Computed values

Calculations on TiVSi2 (Immm) with r²SCAN yield a cell volume per atom of 13.6 Å3/atom.
Calculations on MgCdZn2S4 (P3m1) (1 + 1 superlattice) with LDA yield a cell volume per atom of 21.0 Å3/atom.
With r²SCAN, we obtain for AlInGa2Sb4 (P222) (superlattice period 1 + 1) a cell volume per atom of 24.6 Å3/atom.
Calculations on SnSb (tin antimonide) (P6/mmm) (superlattice period 4 + 4) with GGA-PBEsol yield a cell volume per atom of 27.4 Å3/atom. Experimentally, SnSb (Fm-3m) has a volume of 28.79 Å³/atom (diffraction).
With GGA-PBE, we obtain for Sc2In (P6_3/mmc) a cell volume per atom of 23.1 Å3/atom.
Calculations on ordered Mo0.5W0.5N (P3m1) (superlattice period 2 + 2) with optB88-vdW yield a cell volume per atom of 10.3 Å3/atom.
With PET-OMat-S (machine-learned potential), we obtain for ordered PtGe0.5Si0.5 (Pmn2_1) a cell volume per atom of 16.1 Å3/atom.
Calculations on TaInSeS (Pmc2_1) (superlattice period 2 + 2) with MACE-MPA-0 (machine-learned potential) yield a cell volume per atom of 23.1 Å3/atom.
Calculations on InAl3As2P2 (Amm2) (superlattice period 1 + 1) with CHGNet 0.3.0 (machine-learned potential) yield a cell volume per atom of 23.3 Å3/atom.
Calculations on CdHgZnSe3 (P3m1) with GGA-PBEsol yield a cell volume per atom of 26.5 Å3/atom.
Calculations on RbAu3PBr (P3m1) with GGA-PBEsol yield a cell volume per atom of 28.2 Å3/atom.
With MEAM (force field), we obtain for MnFeNi2 (I4/mmm) (remark: doubtful: it relaxed to a cell whose proportions differ from the given one's by over 8%) a cell volume per atom of 11.6 Å3/atom.
With GGA-PBEsol, we obtain for NaLiAs2Se4 (Cm) (superlattice period 2 + 2) a cell volume per atom of 22.5 Å3/atom.
Calculations on NiPd (P4/mmm) (superlattice period 3 + 3) with MEAM (force field) yield a cell volume per atom of 12.9 Å3/atom.
Calculations on rutile (titanium(IV) oxide) with MACE-MPA-0 (machine-learned potential) yield a cell volume per atom of 10.7 Å3/atom. Experiment gives it a volume of 10.41 Å³/atom (diffraction).
With SevenNet-l3i5 (machine-learned potential), we obtain for NaLiAl2S4 (P3m1) (superlattice period 1 + 1) a cell volume per atom of 22.3 Å3/atom.